DFT results

r2SCAN predicts that La3PtGe3 (space group Imm2) has a volume of 25.6 Å³ per atom.
r²SCAN+rVV10 gives Y4AgSe3 (space group R-3m) a volume of 24.3 Å³ per atom.
derived from a search for surface states (r²SCAN) gives HfSe2S (space group P2_1/m) a share of the crystal's semilocal gap that the face keeps of 91 %.
RPBE predicts that the (110) Pd3S4 surface (space group Fd-3m) has a surface energy of 0.43 J/m².
r2SCAN predicts that Sm3Co2Ge7 (space group Cmmm) has a bulk modulus of 102 GPa.
the study of a defect in HSE06 (with r²SCAN+rVV10's lattice and size correction) predicts that a hydrogen interstitial in Bi2O2(SO4) (space group C2/c) has a defect's donor level by HSE06, below the conduction-band bottom of 0.80 eV, a defect's acceptor level by HSE06, above the valence-band top of 3.24 eV, a defect's deepest level by HSE06, from the nearer band edge of 0.80 eV and a formation energy of interstitial H⁺ at the valence-band top, from H2 gas, by HSE06 of -1.42 eV.
optB86b-vdW predicts that BiAsSe3 (space group Pnma) has a density of 6.55 g/cm³ and an energy above competing phases of 38 meV/atom.
r2SCAN gives the (110) surface of Cs3AuSn4 (space group Pmmn) an ionization potential of 2.11 eV.
r²SCAN+rVV10 predicts that RbCrV2O7 (space group P2/c) (remark: the magnetic order is undecided) has a largest atomic moment of 2.31 μB, a magnetisation of 0.26 T and a lead of parallel spins over the best other order of 0.0 meV per magnetic atom.
the study of a defect (r²SCAN, against HSE06's band edges, with one trapped carrier's self-interaction removed) gives a boron dopant on a silicon site in TiSiO4 (space group F-43m) a defect's formation energy in mid-gap, under the growth that favours it of 0.84 eV.
optB86b-vdW gives Y4PtSe3 (space group I4/mmm) a net magnetic moment of 0.00 μB per atom.
the study of doping limits (r²SCAN+rVV10, against HSE06's band edges) gives Cu2MgSiTe3S (space group Cm) a n-type doping limit below the conduction-band bottom of 0.985 eV and a p-type doping limit above the valence-band top of -0.14 eV.
r2SCAN gives SrCa3O4 (space group Cmmm) a shear modulus of 74 GPa and a Young's modulus of 181 GPa.
r2SCAN predicts that Ba3SrTa2O9 (space group P63/mmc) has a formation energy of -3.26 eV per atom.
r2SCAN gives Cu2CdGeS4 (space group I-42m) a formation energy of -0.52 eV per atom.
r2SCAN gives the (10-10) LaPt4Zn6 surface (space group P-6m2) a surface energy of 1.21 J/m².
r2SCAN gives the (11-20) surface of Ti2VMo2 (space group R-3m) (remark: on (11−20), O next to Ti and V, H to Mo, Ti and V) an energy of H2O's fragments side by side in r2SCAN of -3.48 eV.
r²SCAN+rVV10 gives Y4In2O (space group I4/mmm) a calculated band gap of 0.00 eV.
r2SCAN gives the (0001) Ba3ZnO4 surface (space group R-3c) (remark: may be polar) a surface energy of 0.75 J/m².
r²SCAN+rVV10 gives GeAs4Se8 (space group F-43m) a density of 5.05 g/cm³, an energy above competing phases of 47 meV/atom and a cohesive energy of 3.04 eV/atom.
HSEsol gives Hf3SnO8 (space group P-1) a calculated least direct gap of 5.09 eV, a calculated band gap with spin-orbit coupling of 5.07 eV, a density of 9.53 g/cm³ and an energy above competing phases of 43 meV/atom.
r2SCAN gives Mg15Hf48FeN16 (space group Fmm2) a formation energy of -0.74 eV per atom.
r²SCAN+rVV10 gives wurtzite MgS a shear modulus of 20 GPa and a Young's modulus of 55 GPa.
r²SCAN, at 300 K with vibrations gives Sr2ZnGe2O7 melilite a volume at 300 K with vibrations by r2SCAN of 14.96 Å³ per atom. Experimentally, it has a volume of 14.84 Å³/atom (diffraction).
r2SCAN predicts that Ra3WN4 (space group Pbca) has a formation energy of -0.98 eV per atom.
r2SCAN gives the (110) surface of Mg2CdZnO4 (space group I-42m) a surface energy of 1.27 J/m².
HSE06 gives alpha-quartz GeO2 (space group P3121) a calculated least direct gap of 5.53 eV and a calculated band gap with spin-orbit coupling of 5.48 eV. Experiment gives it a band gap of 6.6 eV (hexagonal, quartz type).
r²SCAN+rVV10 predicts that BaIn2Sb4 (space group P2_1/c) has a bulk modulus of 25 GPa.
r2SCAN predicts that the (111) surface of In2Ir2O7 (space group Fd-3m) (slab: large) has an adsorption energy of O by r2SCAN of 1.134 eV.
r2SCAN gives Ta2W3Mo4 (space group P-3m1) a formation energy of -0.13 eV per atom.
r²SCAN+rVV10 gives Dy5Ni2Sb (space group I4/mcm) (remark: 4f moments left out) a net magnetic moment of 0.00 μB per atom.
r2SCAN predicts that Mn5Co (space group Cmmm) has a largest atomic moment of 3.72 μB, a magnetisation of 0.00 T, a size of the spin polarisation at Fermi level of 0.00 % and a lead of parallel spins over the best other order of -212 meV per magnetic atom.